Calculated properties

In experiments on C30H12O4 (P-1), the optical gap is 2.2 eV (film, UV-vis absorption onset). Within HSE06+D3(BJ), C30H12O4 (P-1) is found to have a computed min. direct gap of 1.988 eV.